DFT results

compound & space group & case & observed & theory & calculated bandgap energy [eV] \\
\hline
monoclinic Ba4Zn2SbAsBi2 & Cm, No. 8 & cell parameters taken from Sr4Zn2SbAsBi2 & - & HSE06 & 0.42 \\
CaInI3 & Cmcm & - & - & GW (G₀W₀@HSE06) & 4.48 \\
monoclinic Ag3ScAs2O8 & C2/m, No. 12 & at 2 GPa & - & TASK & 2.25 \\
rhombohedral Ga2In3N5 & R3m, No. 160 & - & - & HSE06 & 0.99 \\
tetragonal GaAuSe2 & P42/m, No. 84 & - & - & HSE06 & 3.13 \\
trigonal Al3InN4 & P3m1, No. 156 & (0001) biaxial strain, ε = +0.8% & - & LDA & 1.60 \\
orthorhombic Cs2P2SO5 & Imm2, No. 44 & +2% (001) biaxial strain, out-of-plane dimension fixed & - & HSE06 & 5.53 \\
trigonal SnS & P3m1, No. 156 & - & SnS (orthorhombic (GeS-type, Pnma)): band gap = 1.16 eV (single crystal, 20 K, x-polarised optical absorption) & r2SCAN+rVV10 & 0.33 \\